Simulation summary

Al3InSb4 (space group Pmm2) (biaxially strained by -0.75% in the (100) plane) was studied in MACE-MPA-0 (machine-learned potential), where its average volume per atom equals 31.0 Å³ per atom.
Na2NbO6Ta (space group P4/mmm) (biaxially strained by -3% in the (001) plane) was studied in PET-OMat-S (machine-learned potential), where its average volume per atom equals 12.1 Å³ per atom.
Within PET-OMat-S (machine-learned potential), NdIrGe3 (space group I4mm) is found to have an average volume per atom of 20.0 Å³ per atom.
AlAs3Ga2 (space group I-4m2) was studied in PBEsol, where its crystal density equals 4.750 g/cm^3, its average nearest-neighbor distance ⟨d_NN⟩ equals 2.455 Å, its length of lattice vector a equals 4.015 Å, its length of lattice vector c equals 16.97 Å and its As-site bond length averaged over the 4 nearest neighbours equals 2.455 Å.
Within PET-MAD-S 1.6 (machine-learned potential), ZnAl7 (space group R-3m) is found to have a polycrystalline shear modulus in the Voigt-Reuss-Hill approximation of 33.33 GPa, an E_VRH of 88.28 GPa, an elastic stiffness c11 of 130.2 GPa, an elastic stiffness c12 of 61.22 GPa, an elastic stiffness c13 of 59.15 GPa and an elastic stiffness c33 of 133.9 GPa.
HfO2 (space group P42/nmc) ([001]–[100] shear strain: +4.5%) was studied in PBE, where its lowest zone-center optical phonon frequency (negative if imaginary) equals 66.60 cm⁻¹.
ThCr2Si2-type As2BaPd2 was studied in PBE, where its crystal density equals 7.627 g/cm^3, its average nearest-neighbor distance ⟨d_NN⟩ equals 2.770 Å, its length of lattice vector a equals 4.524 Å, its length of lattice vector c equals 10.64 Å and its Ba-site bond length averaged over the 16 nearest neighbours equals 3.492 Å. Measurements on As2BaPd2 (I4/mmm) find a = 4.489, c = 10.322 Å (ThCr2Si2-type tetragonal, single crystal, 300 K, powder X-ray diffraction).
Within PBE, O4ScTa (space group Pnc2) (-0.8% [001] uniaxial strain) is found to have a calculated band gap of 3.51 eV.
WMo3S8 (space group Pmm2) (-1% biaxial strain in the (010) plane) was studied in HSE06@PBE, where its calculated band gap equals 1.30 eV.
Within PET-OMat-S (machine-learned potential), GdYPt2Bi2 (space group R3m) is found to have an average volume per atom of 25.8 Å³ per atom.
Within optB88-vdW, CCdN2 (space group R-3m) is found to have a lowest zone-center optical phonon frequency (negative if imaginary) of 203.2 cm⁻¹.
Al2AsP (space group R3m) was studied in PBE+D3(BJ) (remark: doubtful: it includes the strain energy of another functional's geometry), where its energy difference ΔE with respect to the P3m1 arrangement having 17% dissimilar-atom pairs equals 0.071 meV per atom.